Computed values

In₄AlP₄Sb (No. 44) / GFN1-xTB (tight binding) / mean atomic volume 26.4 Å^3/atom
TaNb₆WC₄ (No. 156), (0001)-plane biaxial strain: +0.5% / HSE06 / mean atomic volume 13.8 Å^3/atom
tantalum monophosphide (No. 63), (001)-plane biaxial strain: -1% / r2SCAN / mean atomic volume 15.2 Å^3/atom
Sn9Si2C (P3m1), -0.8% uniaxial strain along [1-100] / PET-MAD-S 1.6 (machine-learned potential) / mean atomic volume 29.2 Å^3/atom
CuGe₂As₃ (No. 9) / MACE-MPA-0 (machine-learned potential) / mean atomic volume 22.5 Å^3/atom
Sc₂Pd₄ZnIn (No. 5) / r2SCAN / mean atomic volume 16.7 Å^3/atom
MgBi₂O₆ (No. 12) / CHGNet 0.3.0+D3(BJ) (machine-learned potential) / mean atomic volume 14.1 Å^3/atom
bcc elemental chromium, (001)-plane biaxial strain: +0.5% / PET-MAD-S 1.6 (machine-learned potential) / mean atomic volume 11.5 Å^3/atom; vs expt.: unstrained Cr (Im-3m): volume = 11.99 Å³/atom (diffraction)
Bi₃Se₄ (No. 166) / rev-vdW-DF2 / mean atomic volume 29.1 Å^3/atom; vs expt.: volume = 29.67 Å³/atom (diffraction)
Fe₃PtPd₂Ni₂ (No. 38), (010)-plane biaxial strain: +1% / EAM (force field) / mean atomic volume 12.6 Å^3/atom
HfZrCSi (No. 160) / SevenNet-l3i5 (machine-learned potential) / mean atomic volume 16.0 Å^3/atom
Sn₅Si₄C₃ (No. 6) / PET-OMat-S (machine-learned potential) / mean atomic volume 20.6 Å^3/atom